crystal & space group & case & theory & remark & average volume per atom [Å³/atom] & experimental value \\
\hline
orthorhombic GeAs$_{2}$S$_{2}$Te$_{2}$ & Imm2, #44 & under 3 GPa & PET-MAD-S 1.6 (machine-learned potential) & - & 23.7 & - \\
trigonal ZrMo$_{3}$C$_{2}$N$_{2}$ & P$\bar{3}$m1, #164 & - & r²SCAN & - & 11.0 & - \\
cubic NiCu$_{7}$ & Fm$\bar{3}$m, #225 & - & EAM (force field) & - & 11.8 & - \\
rhombohedral Pd$_{3}$PtAl$_{3}$Ge & R3, #146 & - & PBEsol & - & 14.5 & - \\
ScYN2 & I41/amd & - & PBEsol & - & 12.8 & - \\
HfTiO4 & P-421m & - & r²SCAN & - & 11.4 & - \\
trigonal silicon carbide & P3m1, #156 & (10$\bar{1}$0)-plane biaxial strain: +1.2% & EDIP (force field) & - & 10.6 & unstrained SiC (R3m): volume = 10.33 Å³/atom (diffraction) \\
monoclinic CoPdNi$_{2}$Ge$_{4}$ & Pm, #6 & - & PBE & - & 14.4 & - \\
rhombohedral NiFeOS & R3m, #160 & - & PBEsol & doubtful & 10.8 & - \\
Ta2Co5Ga2Ge3 & Cmcm & - & PBE & - & 14.2 & - \\
monoclinic Pt$_{2}$Ni$_{2}$Ga$_{3}$Al$_{3}$ & Pm, #6 & - & SevenNet-l3i5 (machine-learned potential) & - & 15.3 & - \\
hexagonal TiTaSe$_{2}$Te$_{2}$ & P$\bar{6}$m2, #187 & - & r²SCAN+rVV10 & - & 24.9 & - \\
tetragonal Cs$_{2}$SnICl$_{5}$ & I4mm, #107 & - & PET-MAD-S 1.6 (machine-learned potential) & - & 34.5 & - \\
trigonal LiCrPBr & P3m1, #156 & (0001)-plane biaxial strain: +4.5% & SevenNet-l3i5 (machine-learned potential) & - & 20.1 & - \\
rhombohedral PdNi & R$\bar{3}$m, #166 & (0001)-plane biaxial strain: -0.75% & MEAM (force field) & - & 13.1 & - \\
Li2TaNbO6 & R3 & +1% biaxial strain in the (0001) plane & PBEsol & - & 10.7 & - \\